First-principles data

| Compound | Space group | Method | Remark | Result | lab value |
|---|---|---|---|---|---|
| Mo2V3F12 | #162 | r²SCAN+U | - | volume 14.8 Å³/atom | - |
| lutetium hydroxide (Lu(OH)3) | #1 | HSE06 | - | theoretical least direct gap 6.55 eV | - |
| NbCaBaKO5 | #129 | r2SCAN | - | energy of formation -2.79 eV/atom | - |
| Re3WO8 | #3 | r2SCAN | - | volume 10.5 Å³/atom | - |
| K3Sc3Zr2O10 | Cmcm | r²SCAN+rVV10 | - | shear modulus 41 GPa; Young's modulus 106 GPa | - |
| CaH3N | #62 | G0W0 from r²SCAN | - | least direct gap by G0W0 from r2SCAN 6.46 eV; excess of the least direct gap over the band gap by G0W0 from r2SCAN 0.13 eV | - |
| MnRb2Br6 | #225 | r²SCAN+rVV10 | - | density 4.31 g/cm³; energy above competing phases -38 meV/atom; cohesive energy 2.95 eV/atom | - |
| CuTaS3 | P21/m | r2SCAN | - | energy of formation -0.90 eV/atom | - |
| MgBeB | F-43m | PBE | - | shear modulus 18 GPa; Young's modulus 52 GPa | - |
| HgPbF4 | #141 | r²SCAN+rVV10 | without LO-TO splitting | top optical phonon 354 cm-1 | - |
| KVS2O8 | #148 | HSE06 | - | theoretical least direct gap 3.49 eV | - |
| RhNi3Li2O8 | #12 | r²SCAN+U | - | net moment 0.07 μB/atom | - |
| NaSiH3 | R3m | r2SCAN | - | density 1.24 g/cm³; energy above competing phases 74 meV/atom; cohesive energy 2.60 eV/atom | - |
| Fe2BrF5 | #125 | r²SCAN+rVV10 | - | energy of formation -2.27 eV/atom | - |
| Cu2CsBr3 | #63 | PBE | - | net moment 0.00 μB/atom | - |
| K4VBr6 | Im-3m | r²SCAN+U | the magnetic order is undecided | largest atomic moment 2.61 μB; magnetisation 0.00 T; lead of parallel spins over the best other order 0.0 meV per magnetic atom | - |
| T-lanthanum cuprate | #139 | r²SCAN+rVV10 | - | volume 13.3 Å³/atom | La2CuO4 (Cmce): volume = 13.63 Å³/atom (diffraction) |
| NaBSe2 | #53 | r2SCAN | - | shear modulus 7 GPa; Young's modulus 17 GPa | - |
| lutetium oxybromide (LuOBr) | #62 | r²SCAN+rVV10 | - | net moment 0.00 μB/atom | - |
| Al2Fe3Th | #65 | r2SCAN | - | magnetisation μ0M in r2SCAN 0.84 T; self-consistent anisotropy field in r2SCAN 7.6 T; self-consistent bound on the energy product in r2SCAN 140 kJ/m³; self-consistent magnetic hardness κ in r2SCAN 2.13 | - |
| PbB2O3F2 | #45 | r²SCAN+rVV10 | - | bulk modulus 84 GPa | - |
| Ru2KAs2 | #139 | r2SCAN | - | density 6.02 g/cm³; cohesive energy 4.32 eV/atom; states at Fermi level 0.49 per eV per atom | - |
| Ag3RbTe2 | #12 | r2SCAN | - | density 6.33 g/cm³; energy above competing phases -31 meV/atom; cohesive energy 2.79 eV/atom | - |
| GaCa3As3 | #64 | r²SCAN+rVV10 | - | density 3.96 g/cm³; energy above competing phases 19 meV/atom; cohesive energy 3.89 eV/atom | GaCa3As3 (orthorhombic, Pnma): density = 4.02 g/cm³ (calculated from X-ray cell) |